DFT results

W2BiErO9 (space group Pnma) (on the r2SCAN structure) was studied in G₀W₀@PBE (remark: 4f levels left out), where its calculated smallest direct band-gap energy E_g,dir equals 4.71 eV.
In experiments on CeN (Fm-3m), the formation enthalpy is -78.2 kcal/mol (298 K). Within PBE+D3, NaCl-type CeN is found to have a formation enthalpy of -1.5 eV atom⁻¹.
AlCaLiF6 (space group P-31c) was studied in SCAN, where its K_0 equals 81 GPa.
Within r2SCAN, InKS2 (space group C2/c) is found to have a unit-cell parameter a of 11.081 Å, a unit-cell parameter b of 11.079 Å, a c-axis lattice parameter of 15.093 Å and a beta of 101.12 degrees.
As measured, K (Im-3m) has a shear modulus of 1.3 GPa (bcc), a Young's modulus of 3.53 GPa (bcc), a Poisson's ratio of 0.35 (bcc, polycrystal, derived from measured elastic moduli), a C11 of 4.16 GPa (6 K) and a C12 of 3.1 GPa (bcc, 298 K). Within rVV10, K (space group Im-3m) is found to have an isotropic shear modulus of 1.25 GPa, a polycrystalline elastic modulus E of 3.43 GPa, a polycrystalline Poisson's ratio ν of 0.366, an elastic stiffness c11 of 4.7 GPa, an elastic stiffness c12 of 4.1 GPa and an elastic stiffness c13 of 4.1 GPa.
When TiAg2Cs2S4 (P42/mcm) is measured, a = 6.024, c = 13.566 Å (153 K, X-ray diffraction). TiAg2Cs2S4 (space group P42/mcm) was studied in LDA, where its unit-cell parameter a equals 5.835 Å and its c-axis lattice parameter equals 13.342 Å.
When Ti5Si3 (P63/mcm) is measured, the C33 is 268 GPa (hexagonal Ti5Si3, 298 K), the C44 is 93 GPa (hexagonal Ti5Si3, 298 K) and the C66 is 89.3 GPa (single crystal, rectangular parallelepiped resonance). Within HSE06, Ti5Si3 (space group P63/mcm) is found to have an elastic stiffness c33 of 314 GPa, an elastic stiffness c44 of 110 GPa and an elastic stiffness c66 of 99.0 GPa.
Experimentally, Ni2P (P-62m) has a formation enthalpy of -44.17 kcal/mol (298 K). Within B3LYP, Ni2P (space group P-62m) is found to have a formation enthalpy of -0.4 eV atom⁻¹.
BaAl4Se7 (space group Pc) (on the r2SCAN+rVV10 structure) was studied in G₀W₀@r2SCAN, where its calculated smallest direct band-gap energy E_g,dir equals 4.12 eV.
In experiments on PbHfO3 (Pbam), the band gap is 3.4 eV (perovskite, optical measurement). Within PBE0, PbHfO3 (space group Pbam) is found to have a calculated band gap of 4.6 eV.
kesterite Cu2ZnGeS4 (space group I-4) was studied in PBE+D3, where its mean atomic volume equals 18 Å^3/atom.
Within r2SCANh, Cu3Ba2NaS5 (space group C2/m) is found to have a formation enthalpy of -1.2 eV atom⁻¹.
Within r2SCAN0, Sc5Sn3 (space group P63/mcm) is found to have a formation enthalpy of -0.8 eV atom⁻¹.
In experiments on TiBaO3 (P4mm), the band gap is 3.3 eV (tetragonal). Within mBJ, tetragonal perovskite TiBaO3 (on the r2SCAN structure) is found to have a calculated band gap of 2.6 eV.
As measured, Ta2Rb3AsS11 (Cc) has a volume of 25.67 Å³/atom (100 K, diffraction). Ta2Rb3AsS11 (space group Cc) was studied in PBEsol, where its mean atomic volume equals 26 Å^3/atom.
When PbMg2 (Fm-3m) is measured, the bulk modulus is 38.6 GPa (Voigt average from measured stiffnesses). Within B3LYP, antifluorite PbMg2 is found to have a K_0 of 39 GPa.
When CaH2 (Pnma) is measured, the volume is 11.98 Å³/atom (diffraction). Within PBEsol, cotunnite-type CaH2 is found to have a mean atomic volume of 11 Å^3/atom.
russellite WBi2O6 was studied in r2SCAN, where its crystal cohesive energy equals 5.13 eV atom⁻¹.
When Lu7CsSe11 (Cmce) is measured, a = 15.849, b = 13.858, c = 19.509 Å (293 K, diffraction, on the paper's own axes). Lu7CsSe11 (space group Cmce) was studied in r2SCAN, where its unit-cell parameter a equals 15.968 Å, its unit-cell parameter b equals 13.916 Å and its c-axis lattice parameter equals 19.604 Å.
Within r2SCAN0, hcp Y (space group P63/mmc) (remark: in its own antiferromagnetic order) is found to have a total magnetic moment per atom of 0.0 μB/atom.
Cs2Ba3P4O14 (space group P212121) was studied in HSEsol, where its calculated smallest direct band-gap energy E_g,dir equals 6.62 eV.
In experiments on VErO4 (I41/amd), the C11 is 256.6 GPa (Brillouin scattering), the C12 is 53 GPa (Brillouin scattering) and the C13 is 79 GPa (Brillouin scattering). zircon VErO4 was studied in HSE06+D3, where its isotropic shear modulus equals 58.9 GPa, its polycrystalline elastic modulus E equals 157 GPa, its polycrystalline Poisson's ratio ν equals 0.332, its elastic stiffness c11 equals 286 GPa, its elastic stiffness c12 equals 56.4 GPa and its elastic stiffness c13 equals 95.7 GPa.
Within vdW-DF-cx, LuCo3 (space group R-3m) is found to have a mean atomic volume of 13 Å^3/atom.
Within LDA, orthorhombic SnCaO3 is found to have a formation enthalpy of -2.6 eV atom⁻¹.
In the lab, FeBO3 (R-3c) shows a = 4.626, c = 14.496 Å (calcite structure). calcite-type FeBO3 was studied in PBEsol, where its unit-cell parameter a equals 4.610 Å and its c-axis lattice parameter equals 14.352 Å.
Experiment gives Be2B (Fm-3m) a formation enthalpy of -16.7 kcal/mol (298 K). antifluorite Be2B (space group Fm-3m) was studied in RPBE, where its formation enthalpy equals 0.0 eV atom⁻¹.
Experiment gives FeCl2 (R-3m) a volume of 21.91 Å³/atom (diffraction). lawrencite (FeCl2) was studied in optB86b-vdW, where its mean atomic volume equals 20 Å^3/atom.
cubic BAs (space group F-43m) was studied in rev-vdW-DF2, where its formation enthalpy equals 0.0 eV atom⁻¹.
In experiments on SrSe (Fm-3m), the band gap is 3.81 eV (NaCl type, single crystal, 2 K, indirect, X conduction band to Gamma valence band). rock salt SrSe (on the r2SCAN+rVV10 structure) was studied in HISS, where its calculated band gap equals 3.4 eV.
Within LDA, spinel-type K2HgC4N4 is found to have an elastic stiffness c33 of 27.2 GPa, an elastic stiffness c44 of 1.9 GPa and an elastic stiffness c66 of 1.9 GPa.
RbPSe6 (space group Pca21) (on the r2SCAN+rVV10 structure) was studied in r2SCANh, where its calculated smallest direct band-gap energy E_g,dir equals 2.69 eV.
Experimentally, Cs2SnP2Se6 (P21/c) has a band gap of 2.06 eV (monoclinic). Cs2SnP2Se6 (space group P21/c) (on the r2SCAN+rVV10 structure) was studied in G0W0 and the Bethe-Salpeter equation, for the lowest exciton, which may be dark or indirect, where its calculated optical band gap equals 2.85 eV.